Ti4CoNi3Si4 [#6] (+2% biaxial strain in the (001) plane) was studied in MACE-MPA-0 (machine-learned potential), where its mean atomic volume equals 13.5 Å³ per atom.
4H-SrMnO3 was studied in PBEsol (remark: not the ground state), where its mean atomic volume equals 11.5 Å³ per atom. In the lab, it shows a volume of 11.64 Å³/atom (diffraction).
Cu3Ni [#221] was studied in EAM (force field), where its mean atomic volume equals 11.6 Å³ per atom.
Within PW91+SOC, MoAg [Cmmm] is found to have a mean atomic volume of 16.4 Å³ per atom.
Ga2AlB3As6 [P3m1] was studied in PBE+D3(BJ), where its mean atomic volume equals 16.3 Å³ per atom.
Within PBE, AlGaP2 [P-4m2] (-1.5% uniaxial strain along [110]) is found to have a mean atomic volume of 20.8 Å³ per atom.
HfCl4 [P2/c] was studied in LDA, where its mean atomic volume equals 24.7 Å³ per atom. Measurements on HfCl4 (P2/c) find a volume of 27.35 Å³/atom (diffraction).
BiS2 [#12] (+0.8% uniaxial strain along [100]) was studied in MACE-MPA-0+D3(BJ) (machine-learned potential), where its mean atomic volume equals 23.2 Å³ per atom.
Within GFN1-xTB (tight binding), ordered Sn0.5Ge0.3Si0.2 [#8] (-0.5% biaxial strain in the (001) plane) is found to have a mean atomic volume of 27.8 Å³ per atom.
Within PBEsol, ordered Sc0.75In0.25N [#12] (C2/m order with 42% unlike pairs) is found to have a mean atomic volume of 11.5 Å³ per atom.
Within PBE+D3(BJ), KSr2AsBr2 [#187] is found to have a mean atomic volume of 33.5 Å³ per atom.
Within PET-MAD-S 1.6+D3(BJ) (machine-learned potential), KGe3P3 [#26] is found to have a mean atomic volume of 24.9 Å³ per atom.
ZrSnGe3SiN8 [#6] was studied in optB88-vdW, where its mean atomic volume equals 13.8 Å³ per atom.
Ni4TiGeO8 [F-43m] (+0.75% biaxial strain in the (111) plane) was studied in PET-OMat-S (machine-learned potential), where its mean atomic volume equals 10.5 Å³ per atom.
ordered Ta1.5Nb1.5Ge [#155] was studied in PET-OMAD-S (machine-learned potential), where its mean atomic volume equals 16.7 Å³ per atom.
GaAlNAs [#156] was studied in PET-OMAD-S (machine-learned potential), where its mean atomic volume equals 16.1 Å³ per atom.